First-principles data

[r2SCAN+U] CrTiNbO6 in P42nm: total magnetic moment per atom = 0.0 μ_B/atom
[DFT (r2SCAN)] Li1 N2 U1 in I4_1/amd, no. 141: total magnetic moment per atom = 0.0 μ_B/atom
[DFT (r2SCAN)] dhcp Co: total magnetic moment per atom = 1.8 μ_B/atom; vs experiment: Co (phase not stated): saturation moment per atom 1.72 μB (saturation, low temperature)
[r2SCAN+U] Fe1 O6 Ru1 Sr1 in P312, no. 149: total magnetic moment per atom = 0.0 μ_B/atom
[DFT (r2SCAN)] O13 Sr5 V3 in P6_3/m, no. 176: total magnetic moment per atom = 0.0 μ_B/atom
[DFT (r2SCAN)] Mn1 Mo1 N2 in Pbcm, no. 57: total magnetic moment per atom = 0.0 μ_B/atom
[DFT (r2SCAN)] Eu2 S4 Si1 in P2_1/m, no. 11: total magnetic moment per atom = 2.0 μ_B/atom
[r2SCAN+U] Pb2MnTeO6 in Fm-3m: total magnetic moment per atom = 0.0 μ_B/atom
[DFT (r2SCAN)] Ce2 Mn1 N3 in Immm, no. 71: total magnetic moment per atom = 0.0 μ_B/atom
[r2SCAN+U] Cr3 O9 Sr4 in P1, no. 1: total magnetic moment per atom = 0.0 μ_B/atom
[DFT (r2SCAN)] Co1 K3 O2 in Pnma, no. 62: total magnetic moment per atom = 0.0 μ_B/atom
[r2SCAN+U] Sr2FeTeO6 in P-1: total magnetic moment per atom = 0.0 μ_B/atom
[DFT (r2SCAN)] Cu1 Nb2 O6 in P-1, no. 2: total magnetic moment per atom = 0.0 μ_B/atom
[r2SCAN+U] Mo1 O6 Sr2 Ta1 in I4/m, no. 87: total magnetic moment per atom = 0.0 μ_B/atom
[DFT (r2SCAN)] Eu1 N7 Si4 Yb1 in P6_3mc, no. 186: total magnetic moment per atom = 0.0 μ_B/atom
[DFT (r2SCAN)] L12 Mn3Ge in Pm-3m, no. 221: total magnetic moment per atom = 0.0 μ_B/atom; vs experiment: Mn3Ge (D0_22, I4/mmm): saturation moment per atom 0.23 μB (298 K, composition Mn3.4Ge)
[DFT (r2SCAN)] La3 Ni2 O7 in Cmcm, no. 63: total magnetic moment per atom = 0.0 μ_B/atom
[r2SCAN+U] Ba2 Co1 O6 U1 in Fm-3m, no. 225: total magnetic moment per atom = 0.0 μ_B/atom
[DFT (r2SCAN)] Yb2O2(CN2) in P-3m1: total magnetic moment per atom = 0.3 μ_B/atom
[r2SCAN+U] KMnCl3 in P4/mbm: total magnetic moment per atom = 0.0 μ_B/atom
[r2SCAN+U] K2UF6 in P-62m: total magnetic moment per atom = 0.0 μ_B/atom
[DFT (r2SCAN)] As2 Cu4 Eu1 in R-3m, no. 166: total magnetic moment per atom = 1.0 μ_B/atom
[DFT (r2SCAN)] As1 Fe1 N1 Th1 in P4/nmm, no. 129: total magnetic moment per atom = 0.0 μ_B/atom
[r2SCAN+U] FePO4·H2O in C2/c, no. 15: total magnetic moment per atom = 0.0 μ_B/atom
[r2SCAN+U] RbMnZrF7 in Cmcm: total magnetic moment per atom = 0.0 μ_B/atom
[DFT (r2SCAN)] orthorhombic CoTe2 in Pnnm, no. 58: total magnetic moment per atom = 0.3 μ_B/atom
[DFT (r2SCAN)] AgF2 in Cmce: total magnetic moment per atom = 0.0 μ_B/atom
[DFT (r2SCAN)] As1 Gd1 O1 Zn1 in P4/nmm, no. 129: total magnetic moment per atom = 0.0 μ_B/atom
[r2SCAN+U] Cr1 In3 O6 in R-3, no. 148: total magnetic moment per atom = 0.0 μ_B/atom
[r2SCAN+U] Lu2 O7 V2 in P1, no. 1: total magnetic moment per atom = 0.2 μ_B/atom; vs experiment: Lu2 O7 V2 (Fd-3m): net moment 0.176 μB/atom (at 5 K, by magnetisation measurements, on a polycrystal)
[r2SCAN+U] Co1 F4 Ra1 in P2_1, no. 4: total magnetic moment per atom = 0.0 μ_B/atom
[DFT (r2SCAN)] Ba(O2)3 in C2/c: total magnetic moment per atom = 0.0 μ_B/atom